Simulation summary

Within HSE, a (110) slab of AlGaNP (Pmc2₁) (slab thickness = 15.2 Å) is found to have a surface energy σ of 0.72 J/m2.
The (100) surface of CaAg2SnS4 (I-42m) (9.2 Å film) was studied in optB88-vdW, where its ionization potential (IP) equals 5.76 eV.
VTa₃N₄ (P6̄m2) was studied in PBEsol+DMFT, where its maximum PM-phase persistent d-shell moment equals 0.017 μ_B and its instantaneous d-shell moment (maximum over sites) equals 1.684 μ_B.
Within r²SCAN, CoMo₅Fe (Amm2) (remark: doubtful: the cell and its end members may not have kept one structure) is found to have an E_mix (ref. Fe₆Co and Mo₆Co, both I4/mmm) of 110.6 meV atom⁻¹.
The (001) surface of Mg2Y (I41/amd) (20.6 Å film) was studied in r²SCAN, where its workfunction equals 3.01 eV.
A (010) slab of Pd₅Se (C2/m) (slab thickness = 10.8 Å) was studied in vdW-DF2, where its workfunction equals 5.41 eV.
Within HISS, a (100) slab of CdK₂Cl₄ (C2/m) (slab thickness = 5.7 Å) is found to have an E_vac − E_CBM of 1.59 eV.
When MgO (Fm-3m) is measured, the formation enthalpy is -601.7 kJ/mol (298 K, Kubaschewski thermochemical tables). magnesia (P6₃mc) was studied in MACE-MPA-0 (machine-learned potential), where its ΔHf equals -2.75 eV atom⁻¹.
Within GGA-PBEsol, As_Nb in A15 niobium-germanium (Pm3̄n) (1 out of 24) is found to have a ΔE_sub of -0.27 eV.
Within r²SCAN+rVV10, Sc3Cu4Sn2 (P31m) is found to have an electronic DOS in a window of about ±0.4 eV centered on the Fermi energy of 0.539 states/eV per atom.
Within r²SCAN, a (110) slab of AuPt₂ (I4/mmm) (slab thickness = 7.9 Å) is found to have a workfunction of 5.57 eV.
Cd₆TeSe₅ (P1) was studied in GGA-PBEsol, where its cell volume per atom equals 25.8 Å3/atom.
A (100) slab of copper germanide (I4/mmm) (slab thickness = 3.7 Å) was studied in HISS, where its computed bandgap equals 0.00 eV.
N substituting for O (2-fold site) in KLiSO4 (P63) (1 in 24) was studied in vdW-DF-cx (remark: doubtful: it includes the strain energy of another functional's geometry), where its ΔE_sub equals 4.72 eV.
In experiments on PtS2 (P-3m1), the volume is 18.26 Å³/atom (diffraction). Within r²SCAN+D3(BJ), 1T-platinum(IV) sulfide is found to have a cell volume per atom of 18.5 Å3/atom.
Within rev-vdW-DF2, neutral In_Co in CoInSb (F4̄3m) (24-atom supercell, elemental reference states) (remark: doubtful: it includes the strain energy of another functional's geometry) is found to have a defect formation enthalpy ΔHf of 1.72 eV.